First-principles data

Crystal; Symmetry; Case; Method; Remark; Result; experimental value
ordered Ga₀.₆Al₀.₄P; #119; -; GGA-PBE; -; average electron effective mass 0.31 mₑ; -
TaReSi; #46; (100) biaxial strain, ε = +1%; r²SCAN; -; computed VBM–CBM gap 0.00 eV; unstrained TaReSi (Ima2): band gap = 0 eV (a metal, no gap)
Li2TaNbO6; C2; -1.5% biaxial strain in the (001) plane; r²SCAN; -; atomic volume 11.6 Å³/atom; -
Cu₂Co₃Ni₃; #115; -; SevenNet-l3i5 (machine-learned potential); without LO-TO splitting; ω_max(Γ) 283 cm⁻¹; -
Ti₂O₃; #166; -; LDA; -; computed lowest direct band-gap energy E_dir 0.445 eV; -
LiNbO2; P63/mmc; +0.5% biaxial strain in the (0001) plane; GGA-PBE; -; "lowest optical phonon frequency at Γ (imaginary shown as negative) 64.13 cm⁻¹; average high-frequency dielectric constant 8.700; long-wavelength index of refraction (isotropic average) 2.950"; -
In2GaAsSb2; Imm2; +3.6% biaxial strain in the (010) plane; HSE; -; computed VBM–CBM gap 0.00 eV; -
Na2NiTiO4; P2/m; +0.75% biaxial strain in the (100) plane; CHGNet 0.3.0 (machine-learned potential); -; atomic volume 10.9 Å³/atom; -
Cd₂Cr₃O₈; #2; -; PBE+U; -; formation energy from the elements -1.84 eV/atom; -
CoNi₄Si₁₀; #87; -; GFN1-xTB (tight binding); doubtful: it relaxed to a cell whose proportions differ from the given one's by over 8%; lowest optical phonon frequency at Γ (imaginary shown as negative) -68.60 cm⁻¹; -
Co₃Ni₄Si₄; #156; -; r²SCAN; -; D(E) averaged from about 0.4 eV below to about 0.4 eV above EF 0.725 states/eV per atom; -
NaAuSe; P4/nmm; -; revPBE; -; lowest optical phonon frequency at Γ (imaginary shown as negative) -66.59 cm⁻¹; -
RbFeTe₂; #15; (100) biaxial strain, ε = -0.75%; GGA-PBE; -; "highest spin moment of any atom 2.916 μ_B; strain energy 0.318 meV atom⁻¹; average of the two in-plane principal stresses (tension taken as positive) -0.178 GPa"; -
V₂HfSi; #225; uniaxially strained by +3% along [001], zero transverse strain; LDA; doubtful; computed VBM–CBM gap 0.00 eV; -
PbNi₂O₃; #65; -; LDA; -; net magnetization 0.08 Bohr magnetons per atom; -
KTaO₃; #160; -; GGA-PBE; -; "density ρ 6.796 g cm⁻³; average nearest-neighbor distance 2.148 Å; cell length a 5.700 Å; lattice constant c 6.984 Å; avg. NN distance at the K site (6 neighbors) 2.837 Å"; KTaO3 (perovskite, Pm-3m): density = 6.97 g/cm³
LiMo₃Se₆; #164; -; GFN1-xTB (tight binding); doubtful: it relaxed to a cell whose proportions differ from the given one's by over 8%; bulk elastic modulus 52 GPa; -
Ge3Sn; P3m1; -; GFN1-xTB (tight binding); -; atomic volume 26.1 Å³/atom; -
MoTe2; -; sheet, +2.4% biaxial strain in its plane; HSE; -; valence band maximum below the vacuum level 5.31 eV; -
RuPtNiAl₃; #99; -; GGA-PBE; -; c-axis resistivity–mean free path product 31.59 10⁻¹⁶ Ω m²; -
CoZnRhO₄; #91; -; PBE+U; -; formation energy from the elements -1.38 eV/atom; -
CoPd3Ni2; Amm2; +2% biaxial strain in the (001) plane; GGA-PBE; -; atomic volume 13.6 Å³/atom; -
CrPd₃Co₂O₆; #12; (001) biaxial strain, ε = +0.75%; PET-OMat-S (machine-learned potential); -; atomic volume 11.1 Å³/atom; -
Tl₃AsS₃; #160; -; GGA-PBE; -; computed VBM–CBM gap 0.77 eV; -
CsCl-type FeCo; -; -; PW91; -; "D(E) averaged from about 0.2 eV below to about 0.2 eV above EF 0.738 states/eV per atom; average vF 3.840 10⁵ m/s; near-EF spin polarization -56.92 %; highest spin moment of any atom 2.776 μ_B"; ordered moment = 2.9 μB (for Fe, ordered alloy, neutron diffraction and magnetometer)
Ag2CuSn; Pmn21; +1.6% biaxial strain in the (100) plane; MACE-MPA-0 (machine-learned potential); -; "strain energy 2.066 meV atom⁻¹; average of the two in-plane principal stresses (tension taken as positive) 1.139 GPa"; -
WSe₂; -; two-dimensional structure, at the lattice parameters of WS₂; GGA-PBE; -; E_vac − E_CBM 3.45 eV; -
Mg2YVO6; Cc; -; MACE-MPA-0 (machine-learned potential); -; atomic volume 12.9 Å³/atom; -
AgIn; #12; (001) biaxial strain, ε = -1.2%; r²SCAN; -; "cell length a 5.049 Å; b 3.521 Å; lattice constant c 4.943 Å; density ρ 8.948 g cm⁻³; average nearest-neighbor distance 2.871 Å; min. Ag–1NN distance 2.871 Å"; -
4H-SiC; #186; -; HSE06@PBE; -; computed lowest direct band-gap energy E_dir 4.422 eV; SiC (cubic, F-43m): smallest direct gap = 6.0 eV (300 K)
Au2WS4; P-42m; +3% uniaxial strain along [110]; PBE0@PBE; -; computed VBM–CBM gap 1.94 eV; -
calcite-type GaBO3; R-3c; -; PET-MAD-S 1.6 (machine-learned potential); -; atomic volume 8.6 Å³/atom; volume = 8.53 Å³/atom (100 K, diffraction)